Within MACE-MPA-0+D3(BJ) (machine-learned potential), ScAlO3 in R3c, #161 (-1% [1-100] uniaxial strain) is found to have a cell volume per atom of 10 Å3/atom. Experiment gives unstrained ScAlO3 (Pnma) a volume of 9.30 Å³/atom (diffraction).
Within DFT-LDA, ordered InGa0.5Al0.5O3 in P-6m2, #187 (under an applied pressure of 8 GPa) is found to have a cell volume per atom of 11 Å3/atom.
B2NP in R3m was studied in DFT-LDA, where its c33 equals 630.5 GPa and its c44 equals 185.4 GPa.
Nb3MoCrN5 in P3m1, #156 (under an applied pressure of 6 GPa) was studied in PET-MAD-S 1.6 (machine-learned potential), where its cell volume per atom equals 10 Å3/atom.
ZrSnS2Se2 in C2, #5 (+1.5% [010] uniaxial strain) was studied in optB88-vdW, where its computed min. direct gap equals 0.943 eV.
AgYOS in Pmm2, #25 was studied in GGA-PBEsol, where its wavenumber of the lowest-lying optical phonon at the Brillouin zone centre (negative if imaginary) equals 80.06 cm-1.
Within GFN1-xTB (tight binding), ordered In0.75Ga0.25N in C2/m, #12 (-0.8% (001) biaxial strain) is found to have a cell volume per atom of 13 Å3/atom.
ordered Cd0.5Hg0.5Se0.5Te0.5 in P3m1, #156 was studied in PBE+D3(BJ), where its cell volume per atom equals 32 Å3/atom.
Within GGA-PBEsol, HfZr3O8 in P-42m is found to have a low-frequency dielectric constant of 54.
MnBiTe3 in C2/m (+3% shear strain between [001] and [010]) was studied in DFT-LDA (remark: doubtful), where its DOS near EF (about ±0.2 eV) equals 0.250 states/eV per atom.
Within GGA-PBEsol, Zn6S5Se in P3m1, #156 is found to have a mass density of 4.423 g/cc, an average nearest-neighbor distance of 2.330 angstrom, an a of 3.816 angstrom, a c of 18.80 angstrom and a mean distance d_avg of the 4 nearest atoms from the Zn site of 2.342 angstrom.
Within r²SCAN, ordered Mg0.5Zn0.5SiO3 in Cm, #8 (constrained to the MgZnGe2O6 lattice) is found to have an average nearest-neighbor distance of 1.760 angstrom and an avg. 1NN shell distance (Si site) of 1.824 angstrom.
PbZn4S5 in I4/mmm was studied in GGA-PBEsol, where its cell volume per atom equals 18 Å3/atom.
Within GGA-PBEsol, Mn3Co3Ga2N2 in Pmmm (-2% biaxial strain in the (100) plane) is found to have a total magnetic moment per atom of 0.2 μB per atom.
Within GGA-PBE, a two-dimensional (2D) nanosheet of Ti2PtS3Se3 is found to have an electron affinity of 5.2 eV.
Na4NBr in P-6m2 was studied in GGA-PBE (remark: without LO-TO splitting), where its maximum zone-center phonon frequency (no LO-TO splitting) equals 288 cm-1.